Calculated properties

MgGe2SnTe5 (P3m1) / LDA / V/N: 27 Å^3/atom
LaNiAl2 (#65), +0.75% equibiaxial strain in (001) / GGA-PBEsol / V/N: 20 Å^3/atom
27R-carborundum, +1% equibiaxial strain in (0001) / GGA-PBEsol / V/N: 11 Å^3/atom; vs experiment: unstrained SiC (27-layer polytype, R3m): volume = 10.34 Å³/atom (diffraction)
YAgSi (#189) / PET-MAD-S 1.6 (machine-learned potential) / V/N: 20 Å^3/atom
AlBP2 (#164) / r2SCAN+rVV10 / V/N: 14 Å^3/atom
HfAg3 (#194) / PET-OMat-S (machine-learned potential) / V/N: 19 Å^3/atom
Na2In2GeS6 (#9), uniaxial strain ∥ [001]: -1.6% / PET-MAD-S 1.6 (machine-learned potential) / V/N: 25 Å^3/atom; vs experiment: unstrained Na2In2GeS6 (Cc): volume = 25.07 Å³/atom (293 K, diffraction)
MgCdGe2O4 (Pm) / GGA-PBE / V/N: 18 Å^3/atom
Hf2ZrRuN4 (#47) / SCAN / V/N: 11 Å^3/atom
FeSi-type RuSi (P213) / SevenNet-0 (machine-learned potential) / V/N: 13 Å^3/atom
ordered Si0.625Ge0.375 (#215), at 2 GPa / PBE+D3(BJ) / V/N: 21 Å^3/atom
Mo2Co2NiSi4 (#156) / MACE-MPA-0 (machine-learned potential) / V/N: 14 Å^3/atom
ordered Ga0.5Al0.5P0.5As0.5 (#160) / MACE-MPA-0 (machine-learned potential) / V/N: 22 Å^3/atom
KCoF3 (P4/mmm), at 1.5 GPa / r²SCAN / V/N: 13 Å^3/atom; vs experiment: KCoF3 (Pm-3m) at ambient pressure: volume = 13.49 Å³/atom (diffraction)
Ca3Zr2S4Te3 (#107) / MACE-MPA-0 (machine-learned potential) / V/N: 30 Å^3/atom
PtNi3 (Cmmm) / EAM (force field) / V/N: 11 Å^3/atom
gamma-SnF2 (P41212) / SevenNet-l3i5 (machine-learned potential) / V/N: 19 Å^3/atom; vs experiment: SnF2 (P212121): volume = 18.11 Å³/atom (diffraction)
ordered Cd0.5Zn0.5Se0.5Te0.5 (#156) / PET-MAD-S 1.6 (machine-learned potential) / V/N: 29 Å^3/atom
LiNbO3-type lithium metatantalate / CHGNet 0.3.0 (machine-learned potential) / V/N: 11 Å^3/atom; vs experiment: volume = 10.56 Å³/atom (diffraction)
Mg6SnS4Te3 (Immm), -0.5% biaxial strain in the (001) plane / GGA-PBEsol / V/N: 22 Å^3/atom
Au2SrSnO4 (P-3m1) / MACE-MPA-0 (machine-learned potential) / V/N: 18 Å^3/atom
B1 aluminium nitride, +1% equibiaxial strain in (111) / MACE-MPA-0 (machine-learned potential) / V/N: 8 Å^3/atom; vs experiment: unstrained AlN (P63mc): volume = 10.43 Å³/atom (diffraction)
LaYO3 (P3m1) / SevenNet-l3i5 (machine-learned potential) / V/N: 15 Å^3/atom
ordered Hf0.5Zr0.5GeO4 (#3) / PET-OMAD-S (machine-learned potential) / V/N: 11 Å^3/atom